Simulation summary

Within r²SCAN, 6H-Ba3SrTa2O9 (at 9 GPa) is found to have a volume per atom of 15.3 Å³ per atom. When Ba3SrTa2O9 (P63/m) at ambient pressure is measured, the volume is 16.35 Å³/atom (diffraction).

CsTlTaCl6 [P3m1] (-3% biaxial strain in the (0001) plane) was studied in r2SCAN-L, where its volume per atom equals 27.2 Å³ per atom.

Within PET-OMat-S (machine-learned potential), Cr3Au5 [Cmmm] (at 2 GPa) (remark: not the ground state) is found to have a volume per atom of 16.9 Å³ per atom.

Within rigid-ion Morse (force field), CaCu2O2 [I41/amd] (remark: doubtful: it relaxed to a cell whose proportions differ from the given one's by over 8%) is found to have a volume per atom of 11.4 Å³ per atom.

Within GGA-PBEsol, CsRbIrCl4Br2 [I-4m2] is found to have a volume per atom of 29.0 Å³ per atom.

Within GGA-PBEsol, Sr2CaPBi [P4/mmm] is found to have a volume per atom of 34.9 Å³ per atom.

Within r²SCAN, NiZnSi6N6 [Fm-3m] is found to have a volume per atom of 28.5 Å³ per atom.

Within PET-MAD-S 1.6 (machine-learned potential), B7N5P2 [I-4m2] is found to have a volume per atom of 7.3 Å³ per atom.

Pb7Bi2 [P-31m] (-2.4% biaxial strain in the (0001) plane) was studied in DFT-LDA, where its volume per atom equals 28.3 Å³ per atom.

Within HSE, CsHgNO3Cl2 [P63/mmc] (remark: doubtful: it relaxed to a cell whose proportions differ from the given one's by over 8%) is found to have a volume per atom of 23.8 Å³ per atom.

Within r²SCAN, Sc2FeTl4Sn2 [I4/mmm] (remark: doubtful) is found to have a volume per atom of 24.4 Å³ per atom.

Within GGA-PBEsol, Y3PdNiCuSi3 [P-6] is found to have a volume per atom of 17.2 Å³ per atom.

Within HISS, TiNb2Sn [P42/mmc] is found to have a volume per atom of 18.1 Å³ per atom.

C10H4Br2N4S4 [P21/c] (at 3 GPa) was studied in r2SCAN+D3(BJ), where its volume per atom equals 12.9 Å³ per atom. In the lab, C10H4Br2N4S4 (P21/c) at ambient pressure shows a volume of 15.41 Å³/atom (296 K, diffraction).

Hg6S4SeTe [P3m1] was studied in r²SCAN, where its volume per atom equals 28.2 Å³ per atom.

V2Cr2C3 [C2/m] (+1% biaxial strain in the (001) plane) was studied in MACE-MPA-0 (machine-learned potential), where its volume per atom equals 9.6 Å³ per atom.

Ba2Y2Sn2O [I4/mmm] was studied in MACE-MPA-0 (machine-learned potential), where its volume per atom equals 30.6 Å³ per atom.

Within vdW-DF3-opt1, NaCa2GaO4 [I-42m] is found to have a volume per atom of 14.4 Å³ per atom.

Sr2B2O5 [Immm] was studied in MACE-MPA-0 (machine-learned potential), where its volume per atom equals 16.1 Å³ per atom. When Sr2B2O5 (P21/c) is measured, the volume is 13.56 Å³/atom (diffraction).

In3AlGa2P3Sb3 [P31m] (P31m order with 33% unlike pairs) was studied in N12, where its volume per atom equals 26.7 Å³ per atom.

CsZnCoH6 [P312] (at 3 GPa) was studied in MACE-MPA-0 (machine-learned potential), where its volume per atom equals 11.7 Å³ per atom.

Pt2In [P63/mmc] (at 5 GPa) was studied in GGA-PBEsol, where its volume per atom equals 16.2 Å³ per atom.

C18H4F4N4S4 [P-1] (at 2 GPa) was studied in r2SCAN+rVV10, where its volume per atom equals 10.7 Å³ per atom. Experiment gives C18H4F4N4S4 (P-1) at ambient pressure a volume of 12.15 Å³/atom (93 K, diffraction).

LuBi [Pm-3m] was studied in MACE-MPA-0 (machine-learned potential), where its volume per atom equals 27.9 Å³ per atom.